Computed values

At the DFT-PBE level, monoclinic WO3 (P21/c) (+2% uniaxial strain along [100]) shows a volume of 14.4 Å³ per atom. As measured, unstrained WO3 (P21/c) has a volume of 13.24 Å³/atom (diffraction).
At the PBE+D3(BJ) level, monoclinic WMo3SeTe7 (Pm) shows a minimum first-shell distance around Se of 2.631 angstrom and a longest Se–neighbour distance in the first coordination sphere of 2.671 angstrom.
According to revPBE, cubic Ti6GaPb (Pm-3) has a magnetic moment per atom of 0.05 μB/atom.
According to DFT-PBEsol, rock-salt PbS has a shear modulus (VRH average) of 32.91 GPa, a VRH-averaged elastic modulus E of 83.44 GPa, a stiffness matrix element C11 of 148.8 GPa, a stiffness matrix element C12 of 15.39 GPa and a stiffness matrix element C44 of 19.63 GPa. When it is measured, the shear modulus is 27.9 GPa (isotropic average of measured elastic constants), the Young's modulus is 71.5 GPa (galena), the C11 is 127 GPa (galena, single crystal, 298 K), the C12 is 29.8 GPa (300 K) and the C44 is 23 GPa (300 K).